First-principles data

| Crystal | Symmetry | Case | Theory | Remark | Highest zone-center phonon frequency [cm⁻¹] | observed |
|---|---|---|---|---|---|---|
| H2NbO6Ta | R32 | - | SevenNet-0 (machine-learned potential) | without LO-TO splitting | 1500 | - |
| AlB3N2P2 | Imm2 | - | PBE+D3(BJ) | without LO-TO splitting | 1201 | - |
| GeSi3 | R3m | biaxially strained by +1.5% in the (0001) plane | PET-MAD-S 1.6 (machine-learned potential) | without LO-TO splitting | 480 | Si0.75Ge0.25 (diamond-type random alloy, Fd-3m): highest zone-centre phonon 502 cm⁻¹ (film, 300 K, Raman scattering) |
| chalcopyrite CuGaTe2 | I-42d | +1.6% biaxial strain in the (001) plane, other dimensions held | GGA-PBE | without LO-TO splitting | 186 | - |
| ZrNCl | - | sheet | r²SCAN | without LO-TO splitting | 667 | - |
| Si7Sn | P-43m | +1.5% [110] uniaxial strain | PET-OMat-S (machine-learned potential) | without LO-TO splitting | 473 | - |
| Ag3AlSnZn3 | Pm | - | SevenNet-0 (machine-learned potential) | without LO-TO splitting | 269 | - |
| tungsten disulfide | - | freestanding sheet, uniaxial strain of +1% in the sheet plane, transverse to the shortest primitive vector | Stillinger-Weber (force field) | without LO-TO splitting | 486 | - |
| CFKO3Sr | P-6m2 | +3% [0001] uniaxial strain | PBE+D3(BJ)-ATM | without LO-TO splitting | 1406 | - |
| α-titanium nitride bromide | - | biaxially strained by -0.75% in the (001) plane | PBE+D3(BJ) | without LO-TO splitting | 662 | - |
| zirconium diselenide | - | freestanding sheet | DFT-LDA | without LO-TO splitting | 264 | - |
| Co6In3LiSb3 | P-6m2 | - | SevenNet-0 (machine-learned potential) | without LO-TO splitting | 368 | - |